* Rb4SrGd2ThO8 (C2/m): r2SCAN+rVV10 maximum magnetic moment on an individual atom 6.87 μB, magnetisation μ0M 0.00 T, ferromagnetic stabilization energy relative to the lowest competing magnetic order -2 meV per magnetic atom
* W4(N2)(N3H)(N3)22 (P1): HSE06+D3 (remark: the magnetic order is undecided) maximum magnetic moment on an individual atom 0.36 μB
* Fe3GaTe2 (P63/mmc): r2SCAN meta-GGA (remark: the magnetic order is undecided) maximum magnetic moment on an individual atom 2.84 μB, magnetisation μ0M 0.69 T, magnitude of the spin polarisation of the Fermi-level density of states 13 %, ferromagnetic stabilization energy relative to the lowest competing magnetic order 1 meV per magnetic atom [measured: ordered moment 1.76 μB (for Fe, 2 K, saturation magnetisation), saturation moment per atom 0.8403 μB (single crystal, 3 K, vibrating sample magnetometry)]
* K4FeSb3S8 (P-1): r2SCAN+rVV10 maximum magnetic moment on an individual atom 3.48 μB, magnetisation μ0M 0.00 T, ferromagnetic stabilization energy relative to the lowest competing magnetic order -213 meV per magnetic atom